Calculated properties

Q: What does DFT-HSE06 give for titanium orthosilicate (#187)?
A: The calculated direct gap Eg,dir is 5.643 eV.

Q: What does DFT-HSE06 give for indium orthovanadate (#88)?
A: The calculated direct gap Eg,dir is 3.199 eV.

Q: What does GW (G₀W₀@LDA) give for rutile (titania) (under uniaxial strain of +2% in the [001] direction)?
A: The calculated direct gap Eg,dir is 3.211 eV.
In the lab, unstrained TiO2 (rutile, P42/mnm) shows a smallest direct gap of 3.2 eV.

Q: What does rSCAN give for CsF6RbZr (#164) (under uniaxial strain of -1.5% in the [1-100] direction)?
A: The calculated direct gap Eg,dir is 7.695 eV.

Task: estimate the PBEsol+D3(BJ) result for PbF4 (I4/mmm) (at 2 GPa).
Answer: calculated direct gap Eg,dir 2.236 eV

Q: What does HSEsol give for Sc2AlGaO6 (Cm)?
A: The calculated direct gap Eg,dir is 5.716 eV.

Task: estimate the DFT-PBE result for NOTa (#12) (+2% (001) biaxial strain).
Answer: calculated direct gap Eg,dir 2.502 eV
When unstrained NOTa (C2/m) is measured, the smallest direct gap is 2.59 eV (powder, optical).

Task: estimate the DFT-PBEsol result for ordered Ga0.125Al0.875N (#65).
Answer: calculated direct gap Eg,dir 3.758 eV